r²SCAN predicts that β-HfB2O5 has a formation energy per atom of -3.04 eV per atom. r²SCAN predicts that MoAlGe in Fdd2, no. 43 has a formation energy per atom of -0.26 eV per atom. HSE06+D3 predicts that MoTe2 in P6_3/mmc, no. 194 has a formation energy per atom of -0.31 eV per atom. Measurements on MoTe2 (P21/m) find a formation enthalpy of -84 kJ/mol (powder, 298.15 K, quoted from O'Hare and Hope). GGA-PBEsol predicts that Hf2TiInB4 in P-6m2 has a formation energy per atom of -0.88 eV per atom. r²SCAN+rVV10 predicts that FeRuTe2Se2 in Pm, no. 6 has a formation energy per atom of -0.32 eV per atom. GGA-PBEsol predicts that Zr4MoTc7 in P-3m1, no. 164 has a formation energy per atom of -0.28 eV per atom. r²SCAN+U predicts that Li3Cu3Mg15Ni16TaO38 in R3, no. 146 has a formation energy per atom of -2.05 eV per atom. r²SCAN gives LaBr3 in R-3, no. 148 (no spin) a formation energy per atom of -2.22 eV per atom. Experimentally, LaBr3 (P63/m) has a formation enthalpy of -907.3 kJ/mol (powder, 298.15 K, solution calorimetry in HCl). r²SCAN+rVV10 predicts that MgBe3Te4 in P2_1, no. 4 has a formation energy per atom of -0.56 eV per atom. r²SCAN gives CsHgAlTe3 in P2_1/c, no. 14 a formation energy per atom of -0.71 eV per atom. r²SCAN predicts that Th2Ir3Al in R-3m, no. 166 has a formation energy per atom of -0.97 eV per atom. r²SCAN predicts that Li5Ti4TaNb4SiO25 in P1 (no spin) has a formation energy per atom of -2.92 eV per atom. r²SCAN+rVV10 gives TiMoH2S2 in Pmc2_1, no. 26 a formation energy per atom of -0.66 eV per atom. r²SCAN gives ordered Ti5Ge0.5Si2.5 in I422, no. 97 a formation energy per atom of -0.75 eV per atom. r²SCAN gives LiSc5Zr3N9 in Imm2 a formation energy per atom of -2.00 eV per atom. GGA-PBEsol gives Sc6SiN4 in I4/mmm, no. 139 a formation energy per atom of -1.63 eV per atom. r²SCANh predicts that Ba3Nb5O14N in Cm, no. 8 has a formation energy per atom of -2.99 eV per atom. r²SCAN+rVV10 gives LuSi3O in P-3m1, no. 164 a formation energy per atom of -1.41 eV per atom. r²SCAN+rVV10 predicts that Hg2TaNbH2S4 in P3m1 has a formation energy per atom of -0.79 eV per atom. r²SCAN gives Ga2AlO4 in C2/m, no. 12 a formation energy per atom of -2.40 eV per atom. r²SCAN predicts that LiPd2Be15 in P3m1 has a formation energy per atom of -0.19 eV per atom. HSE gives Li6C3Cl2 in Pbca, no. 61 a formation energy per atom of -0.70 eV per atom. r²SCAN gives Li3O in R-3c, no. 167 a formation energy per atom of -1.27 eV per atom. r²SCAN predicts that Pd2AgZn in P4/mmm, no. 123 has a formation energy per atom of -0.38 eV per atom. r²SCANh predicts that RbNaAl2(CN2)4 in P21212 has a formation energy per atom of -0.56 eV per atom. r²SCAN predicts that Cr2SiB2 in Cmmm, no. 65 has a formation energy per atom of -0.33 eV per atom. r²SCAN+U gives CuMoO4 in C2/c, no. 15 a formation energy per atom of -1.52 eV per atom. Experiment gives CuMoO4 (P-1) a formation enthalpy of -225 kcal/mol, or -1.63 eV/atom (298 K). r²SCAN+rVV10 gives TiNb3Te3I5 in Cm, no. 8 a formation energy per atom of -0.69 eV per atom. GGA-PBEsol gives TiPd5Hg2 in P4/mmm a formation energy per atom of -0.45 eV per atom. r²SCAN gives BeAl2Ta2O9 in R-3c a formation energy per atom of -3.12 eV per atom. r²SCAN gives BiGaO3 in Pc, no. 7 a formation energy per atom of -1.67 eV per atom. r²SCAN+rVV10 predicts that Th4As5S3 in P4mm, no. 99 has a formation energy per atom of -1.67 eV per atom.